Simulation summary

Q: What does DFT (PBEsol) give for Ca$_2$Pd$_2$CoNiP$_4$ (C222, orthorhombic)?
A: The cell volume per atom is 15.0 Å³ per atom.

Task: estimate the r2SCAN+rVV10 result for Sn$_3$AsO$_4$F$_3$ (R3, rhombohedral).
Answer: enthalpy of formation -1.84 eV/atom

When MgTiO3 (R-3) is measured, the highest zone-centre phonon is 714 cm⁻¹ (powder, 293 K, Raman spectroscopy).
Task: estimate the DFT (PBEsol) result for LiNbO3-type magnesium metatitanate (remark: without LO-TO splitting).
Answer: maximum zone-center phonon frequency (no LO-TO splitting) 780 cm⁻¹

Task: estimate the DFT (PBEsol) result for Ag$_4$TiTeS$_3$ (Cm, monoclinic).
Answer: enthalpy of formation -0.41 eV/atom

Q: What does PET-OMat-S (machine-learned potential) give for Mg$_2$SiGeBi$_4$ (I$\bar{4}$, tetragonal)?
A: The enthalpy of formation is 0.15 eV/atom.

Task: estimate the r2SCANh result for ScAl$_5$N$_6$ (P3m1, trigonal) ((0001) in-plane biaxial strain of -3%).
Answer: computed band gap 4.02 eV

Q: What does PET-MAD-S 1.6 (machine-learned potential) give for Cs$_2$KAt$_3$ (P$\bar{3}$m1, trigonal) (remark: doubtful: it relaxed to a cell whose proportions differ from the given one's by over 8%)?
A: The cell volume per atom is 58.7 Å³ per atom.

Task: estimate the GW (G0W0 from PBEsol) result for half-Heusler ZrPdSn ((111) in-plane biaxial strain of +1%).
Answer: computed minimum direct band gap 1.480 eV

Task: estimate the BEEF-vdW result for Ag$_3$SbO$_4$ (P$\bar{4}$3n, cubic) (-1% strain applied along the [110] axis).
Answer: cell volume per atom 16.5 Å³ per atom

Q: What does DFT (PBEsol) give for NbV$_2$Rh$_3$ (P4/mmm, tetragonal)?
A: The lowest zone-center optical phonon frequency (negative if imaginary) is 90.27 cm⁻¹.

Task: estimate the SevenNet-l3i5+D3(BJ) (machine-learned potential) result for Mg$_3$CdO$_4$ (P3m1, trigonal) (remark: without LO-TO splitting).
Answer: maximum zone-center phonon frequency (no LO-TO splitting) 623 cm⁻¹

Task: estimate the revM06 result for TlGa$_2$AlAs$_4$ (I$\bar{4}$2m, tetragonal).
Answer: computed band gap 2.40 eV